We ran SOGGA on Ir2Pt2Ni (space group C2/m) (remark: doubtful: it includes the strain energy of another functional's geometry) and found that its enthalpy of formation is 0.07 eV per atom.
When Mg2LaAs2 (space group P-3m1) is calculated with r2SCAN+SOC (remark: doubtful: it includes the strain energy of another functional's geometry), the enthalpy of formation is -1.13 eV per atom.
We ran PBEsol on Li2TiN2 (space group P-3m1) and found that its enthalpy of formation is -1.16 eV per atom.
We ran MACE-MPA-0 (machine-learned potential) on a freestanding sheet of NbTi2Sn2S10 (space group C2/m) (number of layers: 1) (remark: doubtful: it includes the strain energy of another functional's geometry) and found that its enthalpy of formation is -0.80 eV per atom.
We ran r2SCAN on Ta4Mo3 (space group R3m) and found that its enthalpy of formation is -0.11 eV per atom.
When Ca2PN3 (space group Cmce) is calculated with r2SCAN+D3(BJ), the enthalpy of formation is -1.41 eV per atom.
When Pt2IBr2Cl3 (space group Cc) is calculated with PBEsol, the enthalpy of formation is -0.44 eV per atom.
When AuInSb (space group P3m1) is calculated with r2SCAN+SOC (remark: doubtful: it includes the strain energy of another functional's geometry), the enthalpy of formation is -0.10 eV per atom.
When Bi2Ge3O9 (space group P6_3/m) is calculated with HSE06 (remark: doubtful: it includes the strain energy of another functional's geometry), the enthalpy of formation is -1.54 eV per atom.
We ran r2SCAN on TaPd2Zn (space group P4/mmm) and found that its enthalpy of formation is -0.45 eV per atom.
We ran vdW-DF2 on ordered In0.5Al0.5P0.5Sb0.5 (space group P3m1) (remark: doubtful: it includes the strain energy of another functional's geometry) and found that its enthalpy of formation is -0.26 eV per atom.
We ran TM on SnGeS2Se2 (space group Cm) (remark: doubtful: it includes the strain energy of another functional's geometry) and found that its enthalpy of formation is -0.36 eV per atom.
We ran HSE06 on ordered Mg0.25Hg0.25Zn0.5Te0.25Se0.75 (space group Cm) and found that its enthalpy of formation is -0.78 eV per atom.
We ran r2SCAN+rVV10 on Pt2AuAg8 (space group C2/m) (remark: doubtful: it includes the strain energy of another functional's geometry) and found that its enthalpy of formation is -0.02 eV per atom.
When YMoN3 (space group C2/c) is calculated with LDA (remark: doubtful: it includes the strain energy of another functional's geometry), the enthalpy of formation is -1.47 eV per atom.
When ordered Mg0.5Zn0.5Zr2 (space group P4/mmm) is calculated with SevenNet-l3i5 (machine-learned potential), the enthalpy of formation is -0.07 eV per atom.
When monoclinic Li2ZrO3 (space group C2/c) is calculated with PBEsol, the enthalpy of formation is -2.83 eV per atom. In experiments on it, the formation enthalpy is -1777 kJ/mol, or -3.069 eV/atom (298.15 K, isoperibol solution calorimetry).
When BaN3Cl (space group P2_1/m) is calculated with PBEsol+D3 (remark: doubtful: it includes the strain energy of another functional's geometry), the enthalpy of formation is -1.19 eV per atom.
When Ti2NbPd8 (space group C2/m) is calculated with mBEEF (remark: doubtful: it includes the strain energy of another functional's geometry), the enthalpy of formation is -0.60 eV per atom.
We ran r2SCAN+D3(BJ)-ATM+SOC on BaCaIrGa (space group R3m) (remark: doubtful: it includes the strain energy of another functional's geometry) and found that its enthalpy of formation is -0.47 eV per atom.
When PdCu4Zn5 (space group P4/mmm) is calculated with r2SCAN, the enthalpy of formation is -0.20 eV per atom.
We ran r2SCAN on NiCo2Si2 (space group Pmma) and found that its enthalpy of formation is -0.37 eV per atom.
When Ba6IrPt (space group R-3) is calculated with vdW-DF-cx (remark: doubtful: it includes the strain energy of another functional's geometry), the enthalpy of formation is -0.29 eV per atom.
We ran r2SCAN+D3(BJ) on ZrSnSSe3 (space group Pm) and found that its enthalpy of formation is -1.03 eV per atom.
When Lu5Ir2 (space group C2/c) is calculated with BLYP (remark: doubtful: it includes the strain energy of another functional's geometry), the enthalpy of formation is -0.82 eV per atom.
We ran r2SCAN on Ba2Sr2P2O (space group I4/mmm) and found that its enthalpy of formation is -1.80 eV per atom.
When ScCr5 (space group C2/m) is calculated with r2SCAN, the enthalpy of formation is 0.48 eV per atom.
When AuAg4 (space group I4/m) is calculated with HSE06 (remark: doubtful: it includes the strain energy of another functional's geometry), the enthalpy of formation is -0.04 eV per atom.
We ran r2SCAN on CoNi4Ag3 (space group Cmmm) and found that its enthalpy of formation is 0.31 eV per atom.
When Ta2MoW2CrN6 (space group C2/m) is calculated with MS-B86bl (remark: doubtful: it includes the strain energy of another functional's geometry), the enthalpy of formation is -0.35 eV per atom.
When MgSc3Ir2 (space group P4/mmm) is calculated with r2SCAN+SOC (remark: doubtful: it includes the strain energy of another functional's geometry), the enthalpy of formation is -0.79 eV per atom.
When Pb6S2SeTe3 (space group C2/m) is calculated with PET-MAD-S 1.6 (machine-learned potential), the enthalpy of formation is -0.59 eV per atom.